{"formula": "ZnMgO2", "sg": "No. 129", "case": "(001)-plane biaxial strain: -3%", "xc": "DFT-PBEsol", "strain energy [meV per atom]": 18.06, "avg. in-plane stress (+ = tension) [GPa]": -10.24}
{"formula": "Hg4Se3Te", "sg": "R3m", "xc": "Stillinger-Weber (force field)", "bulk modulus [GPa]": 48}
{"formula": "SnInAg2Sb2", "sg": "No. 8", "xc": "DFT-PBEsol", "remark": "doubtful", "mixing enthalpy with respect to Ima2 AgInSb and Ima2 AgSnSb [meV per atom]": -4.111}
{"formula": "calcium magnesium silicide", "sg": "No. 216", "xc": "DFT-r2SCAN", "remark": "without LO-TO splitting", "top zone-centre optical mode [cm-1]": 277}
{"formula": "Mg2BaS3", "sg": "No. 164", "xc": "PET-MAD-S 1.6 (machine-learned potential)", "Voigt–Reuss–Hill shear modulus [GPa]": 36.26, "Young's modulus E in the Hill approximation [GPa]": 91.18, "elastic modulus C11 [GPa]": 100.0, "elastic modulus C12 [GPa]": 42.56, "elastic modulus C13 [GPa]": 37.36, "elastic modulus C33 [GPa]": 131.7}
{"formula": "Zn4Ru6SiGe", "sg": "No. 12", "xc": "DFT-r2SCAN", "formation energy per atom [eV per atom]": -0.1}
{"formula": "PtK2S2", "sg": "No. 36", "xc": "DFT-PBEsol", "θD from elastic constants [K]": 213.4}
{"formula": "B2AsSb", "sg": "No. 115", "case": "under uniaxial strain of -2.25% in the [001] direction", "xc": "DFT-HSE06", "calculated bandgap [eV]": 1.2}
{"formula": "thortveitite-type scandium pyrosilicate", "case": "at a pressure of 3 GPa", "xc": "DFT-PBEsol", "lowest optical phonon frequency at Γ (imaginary shown as negative) [cm-1]": 138.2, "direction-averaged lattice contribution to the thermal conductivity at room temperature [W/(m·K)]": 8.566, "isotopically pure lattice thermal conductivity κ_pure at room temperature, averaged over x, y and z [W/(m·K)]": 8.578, "experiment": "Sc2Si2O7 (C2/m) at ambient pressure: thermal conductivity 9.3 W/(m K) (polycrystal, 295 K, steady-state thermoreflectance)"}
{"formula": "CuTi2B2", "sg": "No. 127", "xc": "optB86b-vdW", "formation energy per atom [eV per atom]": -0.6}
{"formula": "CuCo2W", "sg": "No. 139", "xc": "DFT-r2SCAN", "lowest optical phonon frequency at Γ (imaginary shown as negative) [cm-1]": 149.4}
{"formula": "AlLaSeS", "sg": "No. 6", "xc": "PET-OMat-S (machine-learned potential)", "Voigt–Reuss–Hill shear modulus [GPa]": 33.50, "Young's modulus E in the Hill approximation [GPa]": 82.34, "highest zone-center phonon frequency of the computed cell [cm-1]": 366.3, "Poisson's ratio νH in the Hill approximation": 0.229, "longitudinal sound speed in the polycrystalline material [km s⁻¹]": 4.410, "transverse elastic wave velocity in the polycrystal [km s⁻¹]": 2.615}
{"formula": "BaSbAuTe3", "sg": "No. 11", "xc": "DFT-r2SCAN", "CBM effective mass [m_e]": 0.24}
{"formula": "Sb2SnSe5", "sg": "No. 1", "case": "(001)-plane biaxial strain: -2.4%", "xc": "evGW@r2SCAN", "calculated minimum direct band gap [eV]": 2.609}
{"formula": "BaSr2CaSeS3", "sg": "Pm", "xc": "PET-OMat-S (machine-learned potential)", "mean atomic volume [Å^3/atom]": 29}
{"formula": "Pb5SSe2Te2", "sg": "I4mm", "xc": "DFT-r2SCAN", "mean atomic volume [Å^3/atom]": 32}
{"formula": "Pb2BaTe3", "sg": "No. 164", "xc": "DD-RSH-CAM", "calculated minimum direct band gap [eV]": 1.709}
{"formula": "Ca3AgAl3Sn2", "sg": "P-62m", "xc": "DFT-HSE06", "calculated bandgap [eV]": 0.0}
{"formula": "alpha-tetraphosphorus pentasulfide", "xc": "r2SCAN+D3(BJ)", "remark": "without LO-TO splitting", "top zone-centre optical mode [cm-1]": 681}
{"formula": "Mg5C", "sg": "No. 166", "xc": "r2SCAN+D3(BJ)", "N(E) within ~0.2 eV of EF [states/eV per atom]": 0.444}
{"formula": "VPd3", "sg": "Pm-3m", "case": "+0.75% uniaxial strain along [111]", "xc": "HISS", "remark": "not the ground state", "calculated bandgap [eV]": 0.0}
{"formula": "Nb3AlC", "sg": "Pm-3m", "xc": "OFR2", "N(E) within ~0.2 eV of EF [states/eV per atom]": 1.314}
{"formula": "YCoZnAl2", "sg": "I4mm", "xc": "DFT-PBEsol", "mean atomic volume [Å^3/atom]": 17}
{"formula": "W4STe7", "sg": "No. 156", "xc": "rVV10", "lowest optical phonon frequency at Γ (imaginary shown as negative) [cm-1]": 13.93}
{"formula": "herzenbergite (tin(II) sulfide)", "xc": "DFT-HSE06", "remark": "without LO-TO splitting", "top zone-centre optical mode [cm-1]": 299}
{"formula": "In4Al2ZnMgSr4", "sg": "No. 1", "xc": "DFT-PBEsol", "formation energy per atom [eV per atom]": -0.4}
{"formula": "SnZnLi2STe3", "sg": "No. 8", "xc": "AM05", "remark": "doubtful", "mh* (harmonic average over directions) [m_e]": 0.696}
{"formula": "ZnCsSbBr4Cl2", "sg": "No. 5", "xc": "DFT-r2SCAN", "average distance from Cl to its 2 nearest neighbors [Å]": 2.562, "average distance from Br to its 2 nearest neighbors [Å]": 2.733}
{"formula": "BiScSeTe2", "sg": "R-3m", "xc": "DFT-HSE06", "calculated minimum direct band gap [eV]": 1.165}
{"formula": "Zn4HfTi3", "sg": "No. 123", "xc": "DFT-PBEsol", "lowest optical phonon frequency at Γ (imaginary shown as negative) [cm-1]": 83.75}
{"formula": "Sn4S6TeSe", "sg": "No. 6", "xc": "HISS+SOC", "remark": "doubtful", "calculated bandgap [eV]": 0.5}
{"formula": "VNbTa", "sg": "No. 74", "xc": "r2SCAN-L", "formation energy per atom [eV per atom]": 0.0}